DFT results

## ErSF (P4/nmm, no. 129)
DFT (r2SCAN) results
formation energy per atom: -3.35 eV atom⁻¹

## Hg7Zn8SnS16 (P1), (2-15) surface
DFT (r2SCAN) results
E_surf: 0.27 J/m2

## PbFCl-type strontium fluorochloride
derived from HSE06, and from the study of self-trapping (r²SCAN, with the carrier's self-interaction removed), with any spin-orbit correction results
computed separation of the self-trapped hole level from the CBM (any SOC correction included in the gap): 4.33 eV

## ScMoO3 (R-3, no. 148)
r²SCAN+U results
formation energy per atom: -2.91 eV atom⁻¹

## Ga24Al7SbN32 (P1, no. 1), no spin
r²SCANh results
formation energy per atom: -0.81 eV atom⁻¹

## Tb3NS3 (Pnma)
r²SCAN+D4 results
remark: 4f moments left out
net spin moment: 0.00 μ_B/atom

## Sb17S27 (P1, no. 1)
r²SCAN+rVV10 results
remark: the magnetic order is undecided
net spin moment: 0.02 μ_B/atom

## Hf4C3As (P63/mmc, no. 194), (10-10) surface
DFT (r2SCAN) results
electron work function: 3.92 eV

## SrCu4As2 (R-3m, no. 166), (10-14) surface
DFT (r2SCAN) results
H adsorption energy (r2SCAN): -0.32 eV
r2SCAN-calculated adsorption energy E_ads for CH3: 0.64 eV
ΔE(H*) − ΔE(CH3*) computed with r2SCAN: -0.96 eV

## URhGa (P-62m, no. 189)
DFT (r2SCAN) results
maximum atomic magnetic moment μ_max: 1.99 μB
magnetic polarization J: 0.00 T
magnitude of the spin polarisation P at the Fermi energy: 0.00 %
magnetic energy difference ΔE = E_other − E_FM (lowest-energy other order): -16 meV per magnetic atom
experimental value: saturation moment per atom 0.39 μB (1.8 K, spontaneous magnetisation along c)

## ordered Ge0.5Si0.5S2 (I222, no. 23), (110) surface, slab: large
the study of adsorption in HSE06+D4 (starting from r²SCAN's structures) results
E_ads of CO (HSE06+D4): -0.10 eV

## Ca7TeBr12 (R-3, no. 148)
hybrid DFT (HSE06) results
computed direct gap E_g^dir: 5.00 eV
computed band gap in the presence of spin-orbit coupling: 4.75 eV

## ordered In0.75Al0.25P (P-43m, no. 215), Ca(i) center
a hydrogen-like model (on r²SCAN's band mass) results
remark: a hydrogen-like estimate
donor level below the CBM: 0.02 eV
depth of the defect's deepest level from the nearer band edge: 0.06 eV

## pabstite (BaSnSi3O9)
DFT (LDA) results
computed VBM–CBM gap: 4.03 eV

## TaSe7F48 (R-3, no. 148), (10-14) surface
r²SCAN+rVV10 results
E_surf: 0.09 J/m2

## Sr2Zn5Si3 (P4mm), (101) surface
DFT (r2SCAN) results
remark: on the second side of (101), N next to Sr, H to Si
r2SCAN dissociative adsorption energy of NH3 (adjacent fragments): -0.87 eV